First-principles data

[DFT (PBE)] tritantalum pentanitride, (001) slab, t ≈ 10 Å, outermost Ta atoms replaced with V: ionization potential (IP) = 5.47 eV
[DFT (PBEsol)] Ta₂Mo₂CN(100) (space group I4̄m2), slab thickness = 4.3 Å: work function Φ = 4.14 eV
[DFT (PBEsol)] YHoN₂ (space group P4/mmm): ρ = 8.305 g cm⁻³, nearest-neighbor distance averaged over all atoms = 2.414 Å, mean Ho–neighbor distance (6 nearest neighbors) = 2.415 Å, mean Y–neighbor distance (6 nearest neighbors) = 2.415 Å
[DFT (r2SCAN)] CuPt-type InGaP₂(112̄0), slab thickness = 8.0 Å: electron affinity χ = 3.91 eV
[MACE-MPA-0 (machine-learned potential)] SiC₃O₈ (space group C2): V/N = 9.1 A^3/atom
[MS2] Al₄TeSeS₂, freestanding sheet (remark: doubtful: it includes the strain energy of another functional's geometry): ΔH_f = -0.81 eV per atom
[DFT (PBEsol)] CdI2-type magnesium dibromide (space group P3̄m1), (0001) biaxial strain, ε_∥ = -0.5%: calculated largest gap near E_F = 4.320 eV, calculated energy gap between occupied and unoccupied states = 4.320 eV [lab value: unstrained MgBr2 (P-3m1): band gap = 8.2 eV]
[PBE+D3(BJ)] HfZr₃Se₈ (space group P3̄m1), freestanding sheet, 2-layer stack: hole effective mass m_h* harmonically averaged over directions = 0.176 m_0
[DFT (PBE)] GaAl₂PAs₂ (space group I4̄m2): V/N = 22.7 A^3/atom
[DFT (PBE)] CdMgSSe(112̄0) (space group R3m), slab thickness = 8.4 Å: nearest-neighbor distance averaged over all atoms = 2.473 Å, slab thickness between the outermost nuclei = 6.763 Å, minimum distance between any two atoms = 2.391 Å
[DFT (PBEsol)] BaScGa₈(010) (space group C2/m), slab thickness = 4.6 Å (remark: doubtful): density of states N(E) averaged over approximately E_F ± 0.2 eV = 0.500 states/eV per atom
[DFT (PBE)] In₂AlN₃ (space group P3m1), neutral In vacancy defect (site 2 of 4), 36-atom cell, chemical potentials of the pure elements: defect formation energy = 6.09 eV
[DFT (r2SCAN)] ZrMo2N3 (space group Cmc21), (010) surface, 15.0 Å film: nearest-neighbor distance averaged over all atoms = 2.154 Å, slab thickness between the outermost nuclei = 13.76 Å, minimum distance between any two atoms = 2.097 Å
[DFT (r2SCAN)] TiVO₄ (space group Pmc2₁) (remark: doubtful: it includes the strain energy of another functional's geometry): ΔH_f = -2.92 eV per atom
[DFT (r2SCAN)] BaRu₂P₂ (space group I4/mmm), neutral P vacancy defect, 25 atoms per supercell: density of states N(E) averaged over approximately E_F ± 0.4 eV = 0.507 states/eV per atom
[PET-MAD-S 1.6 (machine-learned potential)] WSTe (space group Pm), freestanding sheet, number of layers: 1 (remark: doubtful: it includes the strain energy of another functional's geometry): ΔH_f = -0.40 eV per atom
[HSE06@PBE] 2H-stannic sulfide, neutral S interstitial, biaxial ε_∥ = +1% on (0001), 27 atoms/cell: calculated largest gap near E_F = 1.206 eV, calculated energy gap between occupied and unoccupied states = 1.206 eV [lab value: undoped SnS2 (P-3m1): band gap = 2.29 eV (300 K, piezoreflectance)]
[RPBE] GaAlO₃(112̄0) (space group R3c), slab thickness = 9.8 Å: calculated minimum vertical band gap = 2.351 eV [lab value: GaAlO3 (alloy, R-3c): band gap = 6.45 eV (film, XPS energy-loss onset)]
[DFT (PBEsol)] bcc wolfram, substitutional Fe dopant, 1 in every 32 substituted: density of states N(E) averaged over approximately E_F ± 0.4 eV = 0.495 states/eV per atom, spin polarization near the Fermi level = 3.84 %, total spin magnetic moment of the cell = 2.547 μ_B, maximum spin magnetic moment on a single atom = 2.210 μ_B
[DFT (PBEsol)] ScPt3, (111) film, about 9 Å thick, with La for the outermost Sc: work function Φ = 3.15 eV
[MACE-MPA-0+D3(BJ) (machine-learned potential)] SnGe₂O₆ (space group C2): V/N = 14.8 A^3/atom
[DFT (PBEsol)] half-Heusler MnPtSn (space group F-43m), Ir substituting for Pt, 12.5% Ir: density of states N(E) averaged over approximately E_F ± 0.4 eV = 0.620 states/eV per atom, spin polarization near the Fermi level = -13.35 %, total spin magnetic moment of the cell = 28.17 μ_B, maximum spin magnetic moment on a single atom = 3.615 μ_B
[DFT (PBE)] rhombohedral lanthanum oxide fluoride (remark: doubtful: it includes the strain energy of another functional's geometry): ΔH_f = -3.87 eV per atom [lab value: formation enthalpy = -1211 kJ/mol, or -4.184 eV/atom (powder, 298 K, oxide melt drop solution calorimetry)]
[DFT (r2SCAN)] scandium orthoaluminate (space group R3c): V/N = 9.8 A^3/atom [lab value: ScAlO3 (Pnma): volume = 9.30 Å³/atom (diffraction)]
[DFT (r2SCAN)] CaPd2P2 (space group I4/mmm), neutral Pd vacancy, 25-atom cell: density of states N(E) averaged over approximately E_F ± 0.4 eV = 0.362 states/eV per atom
[r²SCAN+rVV10] KMo₂AgC₂ (space group P6̄m2), neutral Mo vacancy defect, 24-atom cell, chemical potentials of the pure elements (remark: doubtful: it includes the strain energy of another functional's geometry): defect formation energy = 2.35 eV
[DFT (PBE)] La₂ScAlO₆ (space group R3̄): ΔH_f = -3.35 eV per atom
[DFT (PBE)] YSc₂N₃ (space group P2/m), neutral N vacancy defect (site 2 of 4), 24 atoms per supercell: mean outward displacement of first-shell atoms from the defect site = 0.076 Å, maximum change in position of a host atom = 0.121 Å
[PBE+D3(BJ)] GeSi₈C₃ (space group P3m1), neutral C vacancy defect (site 1 of 3), 36 atoms per supercell: density of states N(E) averaged over approximately E_F ± 0.4 eV = 0.203 states/eV per atom
[DFT (PBEsol)] FeSb2 (space group Pnnm): net magnetization = 0.31 μB/atom
[PET-OMAD-S (machine-learned potential)] In4AlP2As3 (space group Cm): V/N = 25.9 A^3/atom
[PET-MAD-S 1.6+D3(BJ) (machine-learned potential)] InSe (space group R3m), sheet, 2 layers: cleavage energy E_cl = 0.31 J m-2